| formula | space group | system | theory | remark | result | measured |
|---|---|---|---|---|---|---|
| ZrPtSn | F-43m | - | MS2 | - | K_0 151 GPa | - |
| trigonal MoNbS₃Se | #156 | - | GFN1-xTB (tight binding) | doubtful: it relaxed to a cell whose proportions differ from the given one's by over 8%; without LO-TO splitting | top zone-centre optical mode 365 cm^-1 | - |
| SnZnSSe | P-6m2 | at 4 GPa | HSE06@PBE | - | theoretical E_g (direct) 0.996 eV | - |
| MgO2 | Pa-3 | +0.5% biaxial strain in the (110) plane | DFT-PBE | - | mean atomic volume 10.0 A^3/atom | - |
| tetragonal Ge₂HfSi | #115 | - | DFT-PBEsol | without LO-TO splitting | top zone-centre optical mode 330 cm^-1 | - |
| tetragonal Al₂Ru | #139 | (001) plane strained biaxially by -0.5% | MACE-MPA-0 (machine-learned potential) | - | lowest optical phonon frequency at Γ (imaginary shown as negative) 231.5 cm^-1 | - |
| trigonal C₅GeSi₆ | #156 | - | rev-vdW-DF2 | doubtful | near-Fermi-level density of states (DOS, window half-width ≈ 0.4 eV) 0.153 states/eV per atom | - |
| ordered WS₁.₅Se₀.₅ | - | 2D sheet, in-plane ε_xx = ε_yy = +3% | DFT-PBEsol | - | theoretical E_g (direct) 1.492 eV | - |
| orthorhombic Al₂O₆PbSn | #25 | keeping the Sc₂PbSnO₆ lattice | DFT-PBEsol | - | average nearest-neighbor distance 1.945 angstrom; mean bond length between the Al site and its 6 nearest neighbours 2.161 angstrom | - |
| A15 Ta3Au | Pm-3n | - | DFT-r2SCAN | - | mean atomic volume 17.7 A^3/atom | volume 17.78 Å³/atom (diffraction) |
| orthorhombic GeLaLiP₂ | #47 | - | DFT-PBE | - | mean atomic volume 19.6 A^3/atom | - |
| ZrSiC2 | P63mc | -2.25% uniaxial strain along [0001] | DFT-r2SCAN | - | lowest optical phonon frequency at Γ (imaginary shown as negative) 29.94 cm^-1; one-third of the trace of the high-frequency dielectric tensor 11.95; polarization-averaged long-wavelength refractive index 3.457 | - |
| triclinic ordered AgGaSe₀.₅S₁.₅ | #1 | (001) plane strained biaxially by +2.4% | DFT-PBEsol | - | cell parameter a 6.901 angstrom; lattice parameter b 6.963 angstrom; unit-cell edge length c 7.783 angstrom; density 4.924 g/cm^3; average nearest-neighbor distance 2.352 angstrom; shortest Ga–X distance (X in the first shell) 2.180 angstrom | - |
| orthorhombic FePt₃ | #65 | (001) plane strained biaxially by +3% | LDA (VWN) | - | near-Fermi-level density of states (DOS, window half-width ≈ 0.2 eV) 1.074 states/eV per atom; spin polarization near the Fermi level -34.98 %; largest atomic spin magnetic moment 3.118 Bohr magnetons | unstrained FePt3 (Pm-3m): ordered moment 3.3 μB (for Fe, neutron diffraction) |
| rhombohedral Hf₃Nb₃SbSn | #146 | - | PET-OMat-S (machine-learned potential) | - | lowest optical phonon frequency at Γ (imaginary shown as negative) 77.05 cm^-1 | - |
| rhombohedral GeSb₂Te₄ | #166 | - | DFT-PBEsol | - | mean atomic volume 28.9 A^3/atom | - |
| tetragonal AgAsPb | #131 | - | DFT-PBEsol | without LO-TO splitting | top zone-centre optical mode 283 cm^-1 | - |
| willemite-II Si3N4 | I-43d | at 8 GPa | WC | - | lowest optical phonon frequency at Γ (imaginary shown as negative) 267.8 cm^-1 | - |
| WReTe4 | - | sheet | DFT-PBE | doubtful | formation energy 0.02 eV per atom | - |
| MoS₆W₂ | - | 2D sheet | DFT-HSE06 | - | CBM depth below vacuum 3.69 eV | - |
| ilmenite-type MnO₃Sn | - | (0001) plane strained biaxially by -3% | DFT (LDA) | - | largest atomic spin magnetic moment 4.671 Bohr magnetons | - |
| tetragonal ordered PbHf₀.₅Ti₀.₅O₃ | #107 | (100) plane strained biaxially by +2% | DFT-r2SCAN | - | unit-cell edge length c 8.399 angstrom; density 8.975 g/cm^3; average nearest-neighbor distance 2.060 angstrom; shortest Hf–X distance (X in the first shell) 1.936 angstrom; first-shell Hf bond distance (max.) 2.386 angstrom; relative change in the (100) interplanar spacing -1.278 % | - |
| Heusler AlRu₂Ti | - | - | DFT (LDA) | - | near-Fermi-level density of states (DOS, window half-width ≈ 0.2 eV) 0.875 states/eV per atom; average Fermi velocity 3.410 10⁵ m/s | - |
| trigonal NiPt | #164 | - | DFT-r2SCAN | doubtful: it includes the strain energy of another functional's geometry | formation energy 0.02 eV per atom | NiPt (P4/mmm): formation enthalpy -19 kJ/mol (298 K, calorimetry) |